Simulation summary

Y8Co2Zn7 [P2/m] was studied in r2SCAN, where its density ρ equals 5.80 g cm⁻³, its cohesion energy equals 3.39 eV/atom and its Fermi-level density of states equals 0.66 per eV per atom.
Within a Pourbaix diagram (r2SCAN+rVV10, with tabulated energies of ions and oxides), Bi2TeSe2 [R3m] is found to have a worst-case fractional loss of atoms except O and H by dissolution or volatilisation at pH 7 for potentials from −0.7 to 0.7 V of 60 %, a PBR based on oxygen-containing solid products at the largest decomposition driving force (pH 7, −0.7 to 0.7 V) of 0.0 and a worst-case Pourbaix instability (pH = 7, E = −0.7 to 0.7 V) of 0.71 eV/atom.
KCrF3 [P3121] (transition: Curie) was studied in r2SCAN+U fit to orders, Monte Carlo, where its Curie point from a fit to magnetic orderings equals 82 K.
Within r2SCAN, Ca3UO6 [R3] is found to have a density ρ of 5.15 g cm⁻³, an energy above the lowest-energy combination of other phases of 37 meV atom⁻¹ and a cohesion energy of 6.26 eV/atom.